Calculations on CuAu-ordered CuInS2 (P-4m2) with phonons at Γ and the response to a field (r2SCAN) yield a static permittivity entered in the AMSET transport calculation of 12.1 and an effective polar phonon frequency in energy units of 33 meV.

Calculations on TlV3O8 (P21/m) with r2SCAN yield a V/N of 13.7 Å3/atom. In the lab, it shows a volume of 13.55 Å³/atom (diffraction).